formula  symmetry  theory  remark  volume [Å³/atom]  observed
Ca2MgTeS2  Immm  SevenNet-0 (machine-learned potential)  -  24.3  -
TaCo3Al2  P4/mmm  DFT (r2SCAN)  -  12.1  -
PdGd2BaO5  P4/mbm  DFT (PBEsol)  -  13.9  volume = 14.25 Å³/atom (diffraction)
Ag6Co2Ti5Zr3  I4mm  EAM (force field)  doubtful: it relaxed to a cell whose proportions differ from the given one's by over 8%  17.6  -
Mn5La2B4  Fmmm  DFT (PBEsol)  -  12.7  -
AlAgTe2  I-42d  PET-OMat-S (machine-learned potential)  -  31.5  volume = 29.31 Å³/atom (diffraction)
Pt2YCa  Amm2  DFT (PBEsol)  -  21.8  -
SnInBa2As  P21/m  DFT (PBEsol)  -  35.9  -
Sn4SSe2Te  P4/mmm  PET-MAD-S 1.6 (machine-learned potential)  -  28.1  -
SnIn3Ag2Zr2  Fmmm  DFT (PBEsol)  -  20.2  -
WBaN3  C2/m  PET-OMat-S (machine-learned potential)  -  17.3  -
Pb3SrSb2O  Imm2  TM  -  28.0  -